* B1 aluminum nitride: GW (G0W0 from LDA) calculated smallest direct gap 7.018 eV [measured: AlN (F-43m): smallest direct gap 5.93 eV (film, spectroscopic ellipsometry)]
* GaAlO3 (#155), -2% biaxial strain in the (0001) plane: PBEsol volume 9 Å³ per atom
* InSb (indium antimonide): r2SCAN shear modulus (Hill average) 22.15 GPa, Young's modulus (Hill average) 56.59 GPa, elastic constant C11 62.16 GPa, elastic constant C12 32.44 GPa, elastic constant C44 28.96 GPa, Poisson's ratio (Hill average) 0.277 [measured: shear modulus 24.2 GPa (zincblende, isotropic polycrystal average), Young's modulus 61.9 GPa (zincblende, isotropic polycrystal average), C11 69.18 GPa (zincblende, extrapolated to 0 K from 4.2 K, at 10 MHz, ultrasound), C12 36.45 GPa (single crystal, 300 K), C44 30.2 GPa (cubic, single crystal, 298 K), Poisson's ratio 0.298 (isotropic average of measured elastic constants)]
* HfTaC2 (#123), at 10 GPa: PET-OMAD-S (machine-learned potential) lowest optical phonon at the zone centre (negative if imaginary) 159.3 cm⁻¹